Calculated properties

Q: What does PET-OMAD-S (machine-learned potential) give for Sn3N4 [I-43d]?
A: The VRH shear modulus G is 42.04 GPa, the Young's modulus (Voigt–Reuss–Hill average) is 109.9 GPa, the total energy with respect to the P31c structure is 2.60 meV atom⁻¹, the VRH Poisson's ratio is 0.308, the Vickers hardness H_V from an empirical formula is 6.348 GPa and the longitudinal sound speed in the polycrystalline material is 4.767 km s⁻¹.
In experiments on Sn3N4 (Fd-3m), the nanoindentation hardness is 13 GPa (polycrystal, load 0.003 N, nanoindentation). In experiments on Sn3N4 (γ, spinel, Fd-3m), the shear modulus is 64 GPa (nanoindentation).

Task: estimate the DFT (PBEsol) result for PtAg [P-6m2] ([0001] axis strained uniaxially by +2.25%).
Answer: mean lateral strain ε_lat -0.500 %

Task: estimate the WC result for WIr3O8 [R-3] ((0001)-plane biaxial strain: -1.2%).
Answer: DOS near E_F (about ±0.4 eV) 0.327 states/eV per atom

Q: What does DFT-LDA give for Pt [Fm-3m]?
A: The bulk modulus K is 318 GPa.
In the lab, Pt (Fm-3m) shows a bulk modulus of 276.4 GPa (300 K, isothermal, reduced from shock-wave data).

Task: estimate the DFT (PBE) result for rock-salt HfN [Fm-3m] (at 3 GPa).
Answer: calculated band gap 0.0 eV
Experiment gives HfN (Fm-3m) at ambient pressure a band gap of 0 eV (a metal, no gap).

Q: What does DFT (PBEsol) give for ordered Ta0.5Nb0.5N [P-6] ((0001)-plane biaxial strain: +1.5%)?
A: The volume per atom is 11 A^3/atom.

Task: estimate the PBE+D3(BJ) result for AlBN2 [P3m1] (3 GPa).
Answer: volume per atom 10 A^3/atom

Q: What does DFT (PBEsol) give for NbTeF2 [P4/mmm] ((001)-plane biaxial strain: +2.4%) (remark: without LO-TO splitting)?
A: The highest phonon wavenumber at q = 0 (without LO–TO splitting) is 430 cm⁻¹.

Task: estimate the DFT (PBE) result for SiGa [I-4m2].
Answer: mass per unit volume 4.658 g/cm^3, mean distance to the closest neighbouring atom 2.617 Å, unit-cell parameter a 5.053 Å, unit-cell parameter c 2.731 Å and average of the 6 shortest interatomic distances from the Ga site 2.655 Å

Task: estimate the DFT (PBE) result for HgSnS2 [P4mm] (remark: doubtful: it includes the strain energy of another functional's geometry).
Answer: formation energy from the elements -0.1 eV atom⁻¹

Task: estimate the DFT (PBE) result for a sheet of SnGeSe4.
Answer: lowest optical phonon frequency at Γ (imaginary shown as negative) 66.59 cm⁻¹

Q: What does HSE06 hybrid DFT give for a sheet of Hf2TiS5Se (on the lattice of Hf2ZrS5Se)?
A: The calculated E_g (direct) is 1.430 eV.

Task: estimate the DFT (PBE) result for Co2Fe2Ni [I4mm].
Answer: D(E_F) 0.842 states/eV per atom, spin polarization ratio near the Fermi energy -49.48 % and maximum local spin moment 2.565 Bohr magnetons

Q: What does DFT (PBE) give for ordered Sc0.5Ga0.5N [R-3m] ((10-10)-plane biaxial strain: -0.5%)?
A: The unit-cell parameter a is 3.147 Å, the unit-cell parameter c is 14.88 Å, the mass per unit volume is 5.596 g/cm^3, the mean distance to the closest neighbouring atom is 2.176 Å, the shortest center-to-vertex distance in the N coordination polyhedron is 2.162 Å and the distance from nitrogen to the furthest atom in its first coordination sphere is 2.229 Å.

Task: estimate the DFT-LDA result for Pb2TiSnO6 [Pmm2] (under biaxial strain of +1.5% in the (001) plane, other dimensions fixed).
Answer: hole effective mass (harmonic mean over directions) 0.581 m₀, total energy per atom referenced to zero strain 6.260 meV atom⁻¹ and avg. in-plane stress (+ = tension) 5.008 GPa

Task: estimate the DFT (PBEsol) result for smithsonite (zinc(II) carbonate) [R-3c] ([0001] axis strained uniaxially by -2.4%) (remark: without LO-TO splitting).
Answer: highest phonon wavenumber at q = 0 (without LO–TO splitting) 1410 cm⁻¹
Experimentally, unstrained ZnCO3 (R-3c) has a highest zone-centre phonon of 1408 cm⁻¹ (powder, Raman).

Q: What does DFT (PBE) give for rutile hafnium(IV) oxide?
A: The formation energy from the elements is -3.5 eV atom⁻¹.
As measured, HfO2 (phase not stated) has a formation enthalpy of -1140 kJ/mol, or -3.938 eV/atom.

Task: estimate the DFT (PBE) result for ZnMn2Te4 [Fd-3m] (+1.6% biaxial strain in the (110) plane, other dimensions held).
Answer: net magnetic moment μ 1.1 μB/atom

Task: estimate the WC result for PbTi2ZrO6 [P4/mmm] (remark: doubtful: it includes the strain energy of another functional's geometry).
Answer: formation energy from the elements -2.7 eV atom⁻¹

Task: estimate the DFT (PBEsol) result for a two-dimensional structure of yttrium trichloride (+1.5% in-plane biaxial strain).
Answer: total energy per atom referenced to zero strain 0.885 meV atom⁻¹ and avg. in-plane σ_2D (tension > 0) 0.364 N/m

Q: What does rev-vdW-DF2 give for HfSSe [P3m1] ([1-100] axis strained uniaxially by -0.75%)?
A: The calculated band gap is 0.6 eV.

Q: What does SevenNet-0 (machine-learned potential) give for titanium orthosilicate [P2]?
A: The formation energy from the elements is -2.9 eV atom⁻¹.

Task: estimate the DFT (PBEsol) result for InGaY2N4 [Pm].
Answer: conduction-band effective mass 0.12 m₀

Q: What does DFT (PBEsol) give for MgLa2O4 [I4/mmm] (+0.8% biaxial strain in the (001) plane) (remark: doubtful)?
A: The hole effective mass (harmonic mean over directions) is 1.752 m₀.